Simulation summary

Formula & Symmetry & Functional & Volume [Å³/atom] & experiment \\
\hline
NiMgLa2O6 & R-3, No. 148 & r²SCAN+rVV10 & 11.3 & - \\
TaZrC & C2/m, No. 12 & r²SCAN & 15.4 & - \\
Pd5Mg3 & Pbam, No. 55 & r²SCAN & 15.4 & - \\
NaRb3 & P6_3/mmc, No. 194 & r²SCAN+rVV10 & 74.6 & - \\
In2BaTe4 & Cccm, No. 66 & r²SCAN & 39.0 & - \\
NbCaO3 & Pnma, No. 62 & r²SCAN & 12.2 & - \\
TiCu2Cs2Se4 & P4_2/mcm, No. 132 & r²SCAN+rVV10 & 26.9 & volume = 27.08 Å³/atom (153 K, diffraction) \\
GaCoY & Pnma, No. 62 & GGA-PBEsol & 17.1 & - \\
Hg3Rb2Se4 & Ibam, No. 72 & r²SCAN+rVV10 & 30.4 & - \\
LaCu2Al3 & P6/mmm & r²SCAN & 17.6 & - \\
Cu2RhHf & F-43m, No. 216 & r²SCAN+rVV10 & 14.4 & - \\
Ta3NaO8 & P2_1/c, No. 14 & r²SCAN & 12.1 & Ta3NaO8 (Ibam): volume = 11.05 Å³/atom (diffraction) \\